In experiments on unstrained PbSe0.5Te0.5 (alloy, Fm-3m), the band gap is 0.3 eV (300 K, optical gap). Within HISS, ordered PbSe₀.₅Te₀.₅ in Pmm2 (+2.4% [010] uniaxial strain, lateral dimensions fixed) is found to have a calculated band gap Eg of 0.92 eV.
AlGe₂Sb in I-42d was studied in HSE06 hybrid DFT, where its calculated band gap Eg equals 0.79 eV.
Within HSE12+SOC, BaSiO3 in R-3m is found to have a calculated band gap Eg of 5.89 eV.
Ti₂W₃C₂N₃ in P3m1 was studied in DFT (PBEsol), where its calculated band gap Eg equals 0.00 eV.